Simulation summary

At the DFT-r2SCAN level, the (001) facet of CuAl2-type Ta₂Ni (space group No. 140) (spin-unpolarized) shows a work function Φ of 4.3 eV.

At the DFT-PBEsol level, the (103) facet of Ge2 Os2 Th1 (space group No. 139) shows a work function Φ of 4.5 eV.

At the DFT-r2SCAN level, the (303̄1) facet of Ag1 Ca1 Ge1 (space group No. 189) shows a work function Φ of 3.4 eV.

At the r2SCAN+rVV10 level, the (001) facet of Fe2 Ru4 Y3 (space group No. 2) shows a work function Φ of 2.9 eV.

At the DFT-r2SCAN level, the (101̄2) facet of Ge3 La5 (space group No. 193) shows a work function Φ of 2.9 eV.

According to DFT-r2SCAN, the (231) surface of NiPt4 (space group I4/m) has a work function Φ of 5.3 eV.

According to DFT-r2SCAN, the (110) surface of TcFe4 (space group Fmmm) has a work function Φ of 4.2 eV.

When NbC (Fm-3m) is measured, the work function is 4.02 eV (298 K). According to DFT-PBEsol, the (100) surface of rock-salt NbC (space group Fm-3m) has a work function Φ of 3.8 eV.

According to DFT-r2SCAN, the (112̄2) facet of N1 O1 Ti6 (space group No. 163) has a work function Φ of 3.9 eV.

According to DFT-r2SCAN, the (101̄7) facet of N5 Ti4 Y1 (space group No. 166) has a work function Φ of 2.3 eV.

At the r2SCAN+rVV10 level, the (103) facet of O2 Sr1 Y2 (space group No. 139) shows a work function Φ of 2.8 eV.

At the r2SCAN+rVV10 level, the (100) surface of AgTe2 (space group Pa-3) shows a work function Φ of 5.0 eV.

At the r2SCAN+rVV10 level, the (101̄0) facet of Rh3 Sr1 Zn2 (space group No. 191) shows a work function Φ of 2.7 eV.

According to DFT-r2SCAN, the (100) facet of Hf1 Sn1 (space group No. 198) has a work function Φ of 3.9 eV.

According to DFT-r2SCAN, the (100) facet of ZrGa2-type TiAl₂ has a work function Φ of 4.2 eV.

At the DFT-r2SCAN level, the (110) facet of Co4 Fe1 Ga5 (space group No. 123) shows a work function Φ of 4.8 eV.

At the DFT-r2SCAN level, the (010) facet of Ir1 La1 (space group No. 63) shows a work function Φ of 2.7 eV.

At the DFT-r2SCAN level, the (105) facet of N2 Sc1 Zr2 (space group No. 71) shows a work function Φ of 2.8 eV.

At the DFT-PBEsol level, the (110) facet of Al1 Ir1 Li2 (space group No. 216) shows a work function Φ of 3.9 eV.

At the DFT-r2SCAN level, the (331) facet of Be2 Mn1 Pt1 (space group No. 225) shows a work function Φ of 4.4 eV.

At the DFT-r2SCAN level, the (131) surface of La2Ir2Ga (space group Cmce) shows a work function Φ of 3.0 eV.

At the DFT-r2SCAN level, the (101̄) facet of Ag1 N1 Sc3 (space group No. 15) shows a work function Φ of 2.8 eV.

At the DFT-r2SCAN level, the (103) facet of B2 Mn2 Sc1 (space group No. 139) shows a work function Φ of 3.5 eV.

According to DFT-r2SCAN, the (012) surface of SrLaAuSi3 (space group Fmmm) has a work function Φ of 3.4 eV.

According to r2SCAN+rVV10, the (011) facet of Mo1 Sn2 Th1 (space group No. 62) has a work function Φ of 3.5 eV.

At the DFT-r2SCAN level, the (101) facet of As2 Zr1 (space group No. 62) shows a work function Φ of 4.0 eV.

At the DFT-r2SCAN level, the (001) facet of Ga5 V2 (space group No. 127) shows a work function Φ of 3.7 eV.

At the DFT-r2SCAN level, the (011) facet of Au4 La2 Pd3 (space group No. 69) shows a work function Φ of 3.8 eV.

According to DFT-r2SCAN, the (101̄3) facet of In1 Mg1 Ni1 (space group No. 194) (spin-unpolarized) has a work function Φ of 3.9 eV.

Measurements on the (110) surface of NiAl (Pm-3m) find a work function of 4.81 eV (CsCl structure (B2), (110) face, photoemission low-energy cutoff). According to DFT-r2SCAN, the (110) facet of CsCl-type NiAl (spin-unpolarized) has a work function Φ of 4.8 eV.

According to DFT-r2SCAN, the (011̄2) facet of Ge1 Pr2 Rh3 (space group No. 166) has a work function Φ of 3.4 eV.

According to DFT-r2SCAN, the (102) surface of Cu3AlSe4 (space group I-42m) has a work function Φ of 5.7 eV.